Crystal	Space group	Case	Method	Volume [Å³/atom]	experiment
C6H7N3OS	No. 14	-	HSE06+D3	10.6	volume 9.96 Å³/atom (294 K, diffraction)
Ge2Sn3ZnO6	No. 99	P = 0.5 GPa	rVV10	16.6	-
Nb4W2CoAg	R-3m	-	DFT-PBEsol	16.1	-
C8H18N2O4	No. 12	-	HSE06+D3(BJ)	8.2	volume 8.38 Å³/atom (298 K, diffraction)
InB2As3	P63/m	-	r²SCAN+rVV10	21.1	-
Cs2BaSn2Te4	No. 12	-	DFT (r2SCAN)	43.2	-
TaNbVWTe8	No. 8	biaxially strained by +3% in the (100) plane	rVV10	28.2	-
Ba2Ru4As3P	Amm2	-	N12	20.1	-
Zn2Si2P3As	C2	-	hybrid DFT (HSE06)	19.7	-
La4O4IBr3	I4mm	-	rev-vdW-DF2	22.7	-
Zr2TiGe6	No. 21	-	DFT-PBEsol	17.0	-
FeCo3Ge	No. 63	P = 6 GPa	SevenNet-l3i5 (machine-learned potential)	11.2	-
ZrNb3Pt8	No. 71	-	hybrid DFT (HSE06)	16.4	-
Mg2CdZn4O7	No. 160	-3% [0001] uniaxial strain	DFT-PBEsol	12.3	-
RhNiSi3Ge	No. 6	-	PET-OMat-S (machine-learned potential)	14.9	-
InBi	P4/nmm	-2.4% biaxial strain in the (100) plane	DFT (r2SCAN)	30.7	unstrained InBi (P4/nmm): volume 29.88 Å³/atom (diffraction)
Co3Si	Pm-3m	-	DFT-PBEsol	10.1	-
CaMgTi4O10	Amm2	+1% uniaxial strain along [001]	hybrid DFT (HSE06)	14.0	-
C6H8B2O4	No. 2	-	r²SCAN+D3(BJ)	8.7	volume 9.30 Å³/atom (293 K, diffraction)
HfNb3O8	No. 166	-	DFT (r2SCAN)	10.4	-
Mg4Cd4Te3SSe4	P1	-	PET-OMat-S (machine-learned potential)	24.6	-
antiperovskite Co3CuN	-	-	rSCAN	10.3	-
monoclinic Sc2O3	-	P = 3 GPa	DFT-PBEsol	10.7	Sc2O3 (Ia-3) at ambient pressure: volume 11.96 Å³/atom (diffraction)
NaNbS3	No. 38	-	PET-OMAD-S (machine-learned potential)	22.2	-